At the rev-vdW-DF2 level, gallium monoarsenide shows a lattice parameter a of 5.713 Å. Experimentally, it has a = 5.653 Å (cubic zinc blende, XRD peak at bulk reference position). At the r2SCANh level, PdGa (P213) shows a lattice parameter a of 4.892 Å. Experimentally, it has a = 4.88 Å (FeSi type (B20)). At the r2SCAN+D3 level, thallium bismuth disulfide (R$\bar{3}$m, rhombohedral) shows a lattice parameter a of 4.095 Å and a lattice parameter c of 22.115 Å. In experiments on TlBiS2 (R-3m), a = 4.104, c = 21.872 Å (295 K, diffraction). According to HSE06+D3, zircon-type thulium(III) phosphate has a lattice parameter a of 6.762 Å and a lattice parameter c of 5.919 Å. In experiments on TmPO4 (I41/amd), a = 6.829, c = 5.98 Å (xenotime). According to r2SCAN+rVV10, CdI2-type MgI2 (P-3m1) has a lattice parameter a of 4.154 Å and a lattice parameter c of 6.881 Å. Measurements on it find a = 4.14, c = 6.9 Å (CdI2 type). According to HSEsol, iridium trisilicide (P6$_3$mc, hexagonal) has a lattice parameter a of 4.703 Å and a lattice parameter c of 6.254 Å. In experiments on it, a = 4.35, c = 6.63 Å (hexagonal). At the r2SCAN level, Hf$_3$Si$_2$ (P4/mbm, tetragonal) shows a lattice parameter a of 7.002 Å and a lattice parameter c of 3.663 Å. In the lab, it shows a = 6.982 Å (powder, Debye-Scherrer X-ray diffraction). According to revPBE, tetragonal spinel manganomanganic oxide has a lattice parameter a of 5.787 Å and a lattice parameter c of 9.773 Å. Experimentally, it has a = 5.75, c = 9.42 Å (tetragonal). According to PBE+U, aluminium tungstate (Pbcn, orthorhombic) has a lattice parameter a of 12.843 Å, a lattice parameter b of 9.184 Å and a lattice parameter c of 9.269 Å. At the r2SCAN+D4 level, K2AgIn3Se6 (C2/c) shows a lattice parameter a of 11.714 Å, a lattice parameter b of 11.704 Å, a lattice parameter c of 21.333 Å and a crystallographic angle β of 98.13 degrees. According to vdW-DF2, FeTi (Pm$\bar{3}$m, cubic) has a lattice parameter a of 3.003 Å. Measurements on FeTi (Pm-3m) find a = 2.978 Å (bcc, 298 K). At the optB86b-vdW level, demicheleite-(Br) (BiSBr) (Pnma) shows a lattice parameter a of 8.207 Å, a lattice parameter b of 4.061 Å and a lattice parameter c of 9.825 Å. Experiment gives it a = 8.155, b = 4.064, c = 9.86 Å (powder X-ray diffraction, on the paper's own axes). According to revTPSS, AlPd$_2$ (Pnma, orthorhombic) has a lattice parameter a of 5.381 Å, a lattice parameter b of 4.058 Å and a lattice parameter c of 7.780 Å. According to BLYP, Heusler SnVFe$_2$ has a lattice parameter a of 6.111 Å. Measurements on SnVFe2 (Fm-3m) find a = 5.959 Å (diffraction). At the PBEsol level, ThOTe (P4/nmm) shows a lattice parameter a of 4.103 Å and a lattice parameter c of 7.501 Å. Experiment gives it a = 4.12, c = 7.56 Å (PbFCl type, X-ray diffraction). According to PBE, hexagonal perovskite Ta$_4$Ba$_5$O$_{15}$ has a lattice parameter a of 5.839 Å and a lattice parameter c of 11.953 Å. Experimentally, it has a = 5.79, c = 11.75 Å (Ta4Ba5O15 type). At the r2SCAN level, NiHoSb (F$\bar{4}$3m, cubic) shows a lattice parameter a of 6.290 Å. When NiHoSb (F-43m) is measured, a = 6.29 Å (diffraction). According to r2SCAN, Heusler SnNbNi$_2$ has a lattice parameter a of 6.150 Å. As measured, it has a = 6.179 Å (diffraction). According to r2SCAN, aluminium nitride has a lattice parameter a of 3.107 Å and a lattice parameter c of 4.978 Å. As measured, AlN (P63mc) has a = 3.112, c = 4.98 Å. At the r2SCAN level, Cu3Au-type SnPd$_3$ shows a lattice parameter a of 4.004 Å. In the lab, it shows a = 3.978 Å (ordered Cu3Au type). At the r2SCAN+D3 level, kagome Sn$_2$Fe$_3$ (R$\bar{3}$m, rhombohedral) shows a lattice parameter a of 5.310 Å and a lattice parameter c of 19.736 Å. When it is measured, a = 5.34, c = 19.8 Å. At the HSE06 level, Ba4Ru3O10 (Cmce) shows a lattice parameter a of 5.774 Å, a lattice parameter b of 13.216 Å and a lattice parameter c of 13.060 Å. As measured, it has a = 5.767, b = 13.245, c = 13.064 Å (10 K, neutron powder diffraction, on the paper's own axes). At the revPBE+D3 level, NdAlO3 (R-3c) shows a lattice parameter a of 5.346 Å and a lattice parameter c of 12.914 Å. As measured, it has a = 5.339, c = 12.999 Å (trigonal). According to r2SCAN, HfAu (P4/nmm) has a lattice parameter a of 3.491 Å and a lattice parameter c of 6.330 Å. In the lab, it shows a = 3.46 Å (TiCu type (B11)). At the rev-vdW-DF2 level, calcium diiodide (P$\bar{3}$m1, trigonal) shows a lattice parameter a of 4.457 Å and a lattice parameter c of 6.957 Å. Measurements on it find a = 4.48, c = 6.96 Å (diffraction). At the BEEF-vdW level, Ni2SiO4 (Fd-3m) shows a lattice parameter a of 8.161 Å. When Ni2SiO4 (Fd-3m) is measured, a = 8.044 Å (spinel, single crystal, single-crystal X-ray diffraction). According to revTPSS, In$_2$Na$_2$SiS$_6$ (Cc, monoclinic) has a lattice parameter a of 11.968 Å, a lattice parameter b of 8.029 Å, a lattice parameter c of 12.323 Å and a crystallographic angle β of 107.73 degrees. According to r2SCAN, cryolite (sodium aluminum hexafluoride) has a lattice parameter a of 5.354 Å, a lattice parameter b of 5.585 Å, a lattice parameter c of 9.361 Å and a crystallographic angle β of 124.57 degrees. Measurements on Na3AlF6 (P21/c) find a = 5.414 Å (monoclinic alpha phase, 295 K, P21/n setting, diffraction, on the paper's own axes). At the PBE0 level, ZnTmCsTe$_3$ (Cmcm, orthorhombic) shows a lattice parameter a of 4.390 Å, a lattice parameter b of 17.192 Å and a lattice parameter c of 11.593 Å. In the lab, ZnTmCsTe3 (Cmcm) shows a = 4.347, b = 16.712, c = 11.516 Å (153 K, diffraction, on the paper's own axes). According to r2SCAN+D4, BaSm2CuO5 (Pnma) has a lattice parameter a of 12.339 Å, a lattice parameter b of 5.745 Å and a lattice parameter c of 7.274 Å. Experimentally, it has a = 12.405, b = 5.744, c = 7.283 Å (diffraction, on the paper's own axes). At the LDA level, cobalt diphosphide (P2$_1$/c, monoclinic) shows a lattice parameter a of 5.440 Å, a lattice parameter b of 5.447 Å, a lattice parameter c of 5.519 Å and a crystallographic angle β of 114.51 degrees. As measured, it has a = 5.55, b = 5.54, c = 5.61 Å (powder, on the paper's own axes). According to r2SCAN, CdTl$_4$I$_6$ (P4/mnc, tetragonal) has a lattice parameter a of 9.286 Å and a lattice parameter c of 9.840 Å. As measured, CdTl4I6 (P4/mnc) has a = 9.229, c = 9.605 Å (293 K, diffraction).